RuSb (Pnma): calculated and measured properties

Debye temperature. Calculations give 309 K with r2SCAN. In the lab it is 212 K (calorimetric).

Volume. Calculations give 18.73 Å³/atom with PET-OMat-S (machine-learned potential), 18.5 Å³/atom with r2SCAN, 18.3 Å³/atom with r2SCAN+rVV10, 18.94 Å³/atom with SevenNet-0 (machine-learned potential), 20.97 Å³/atom with vdW-DF2 and 18.14 Å³/atom with PBEsol. Experiment gives 18.15 Å³/atom (diffraction).

Band gap. Calculations give 0.00 eV with LDA, 0.00 eV with TM, 0.00 eV with OFR2, 0.00 eV with PBEsol+DMFT, 0.00 eV with r2SCAN+rVV10, 0.00 eV with vdW-DF2, 0.00 eV with HSE06, 0.00 eV with rev-vdW-DF2, 0.00 eV with BLYP, 0.00 eV with revTPSS, 0.00 eV with PBEsol and 0.00 eV with r2SCAN. In the lab it is 0 eV (a metal, no gap).